First-principles data

La2ScInO6 [R-3] by hybrid DFT (HSE06) -> volume 13.6 Å³ per atom
Ge4SSe2Te [Cmmm] by SevenNet-0 (machine-learned potential) -> volume 23.4 Å³ per atom
SrMgIn2 [Fm-3m] by B1WC -> volume 26.4 Å³ per atom
MoN [P63/mmc], +0.5% uniaxial strain along [0001] by hybrid DFT (HSE06) -> volume 9.8 Å³ per atom [measured: unstrained MoN (P63mc): volume 10.01 Å³/atom (diffraction)]
K2HgSnSe4 [I-42m], biaxial ε∥ = +3%, (001) plane by PET-MAD-S 1.6 (machine-learned potential) -> volume 30.6 Å³ per atom [measured: unstrained K2HgSnSe4 (I-42m): volume 28.27 Å³/atom (diffraction)]
ordered Zn0.5Cd0.5Te [Pmn2_1] by SOGGA11 -> volume 36.2 Å³ per atom
Mo2NbSi2 [P4/mbm] by r²SCAN+SOC -> volume 14.8 Å³ per atom
ZrFe4Au [F-43m] by EAM (force field) -> volume 13.4 Å³ per atom